Calculated properties

DFT (PBEsol) gives Sc2SiTe (R-3m) ((10-10) biaxial strain, ε = +2%) (remark: without LO-TO splitting) a maximum zone-center phonon frequency (no LO-TO splitting) of 320 cm⁻¹. PET-MAD-S 1.6 (machine-learned potential) gives AgCuZr2 (P4mm) (remark: without LO-TO splitting) a maximum zone-center phonon frequency (no LO-TO splitting) of 212 cm⁻¹. r2SCAN meta-GGA predicts that Cd3Hg2Se3Te2 (Cm) (remark: without LO-TO splitting) has a maximum zone-center phonon frequency (no LO-TO splitting) of 184 cm⁻¹. HISS gives MgSn2Y (P4/mmm) (applied [001]–[110] shear of +1.5%) (remark: without LO-TO splitting) a maximum zone-center phonon frequency (no LO-TO splitting) of 212 cm⁻¹. r2SCAN meta-GGA predicts that Au2CdHfSe2Te2 (Fmm2) (remark: without LO-TO splitting) has a maximum zone-center phonon frequency (no LO-TO splitting) of 224 cm⁻¹. BEEF-vdW predicts that PtTa (P4/mmm) (remark: without LO-TO splitting) has a maximum zone-center phonon frequency (no LO-TO splitting) of 155 cm⁻¹. MACE-MPA-0 (machine-learned potential) gives AgBaGa3 (I4mm) ((001) biaxial strain, ε = +0.8%) (remark: without LO-TO splitting) a maximum zone-center phonon frequency (no LO-TO splitting) of 143 cm⁻¹. DFT (PBEsol) gives GaIrMg (I4mm) (remark: without LO-TO splitting) a maximum zone-center phonon frequency (no LO-TO splitting) of 322 cm⁻¹. DFT (PBEsol) gives GdScO2 (R-3m) (at 12 GPa) (remark: without LO-TO splitting) a maximum zone-center phonon frequency (no LO-TO splitting) of 679 cm⁻¹. rVV10 gives GaInSe2 (P3m1) (applied [11-20]–[0001] shear of +1.5%) (remark: without LO-TO splitting) a maximum zone-center phonon frequency (no LO-TO splitting) of 249 cm⁻¹. vdW-DF-cx gives CaO2Sr (P4/mmm) (in the unit cell of CaCdO2) (remark: without LO-TO splitting) a maximum zone-center phonon frequency (no LO-TO splitting) of 472 cm⁻¹. MACE-MPA-0 (machine-learned potential) gives BaCo2Zr (P4/mmm) (remark: without LO-TO splitting) a maximum zone-center phonon frequency (no LO-TO splitting) of 168 cm⁻¹. HSE06 hybrid DFT gives AgNi4Sb (C2/m) (remark: without LO-TO splitting) a maximum zone-center phonon frequency (no LO-TO splitting) of 240 cm⁻¹. PET-OMat-S (machine-learned potential) gives Si2Ta3Ti (Fmm2) (remark: without LO-TO splitting) a maximum zone-center phonon frequency (no LO-TO splitting) of 423 cm⁻¹. DFT (PBEsol) predicts that Al4AsPSb2 (R3m) (remark: without LO-TO splitting) has a maximum zone-center phonon frequency (no LO-TO splitting) of 415 cm⁻¹. r2SCAN meta-GGA predicts that Al3AsP2 (I-4m2) ((001) biaxial strain, ε = +1%) (remark: without LO-TO splitting) has a maximum zone-center phonon frequency (no LO-TO splitting) of 441 cm⁻¹. r2SCAN meta-GGA predicts that NbNiRh (P6_3/mmc) (remark: without LO-TO splitting) has a maximum zone-center phonon frequency (no LO-TO splitting) of 260 cm⁻¹. DFT (PBEsol) gives SiTiZn2 (P4/mmm) ((001) biaxial strain, ε = +1%) (remark: without LO-TO splitting) a maximum zone-center phonon frequency (no LO-TO splitting) of 326 cm⁻¹. r2SCAN meta-GGA predicts that PbS2Se2Si (C2) (remark: without LO-TO splitting) has a maximum zone-center phonon frequency (no LO-TO splitting) of 535 cm⁻¹. rVV10 predicts that CdPSb (P3m1) (remark: without LO-TO splitting) has a maximum zone-center phonon frequency (no LO-TO splitting) of 218 cm⁻¹. r2SCAN meta-GGA gives CoHfRh2 (P4/mmm) (remark: without LO-TO splitting) a maximum zone-center phonon frequency (no LO-TO splitting) of 221 cm⁻¹. Tersoff (force field) predicts that GeSi (R-3m) ((11-20) biaxial strain, ε = +1%) (remark: without LO-TO splitting) has a maximum zone-center phonon frequency (no LO-TO splitting) of 502 cm⁻¹. In experiments on Si0.5Ge0.5 (diamond-type random alloy, Fd-3m), the highest zone-centre phonon is 490 cm⁻¹ (film, 300 K, Raman scattering). DFT (PBEsol) predicts that Ga2N2NbZr3 (P3m1) (in the unit cell of Ti3NbGa2N2) (remark: without LO-TO splitting) has a maximum zone-center phonon frequency (no LO-TO splitting) of 663 cm⁻¹. r2SCAN meta-GGA predicts that PdRu7 (Im-3m) (in the unit cell of Fe7Pd) (remark: without LO-TO splitting) has a maximum zone-center phonon frequency (no LO-TO splitting) of 328 cm⁻¹.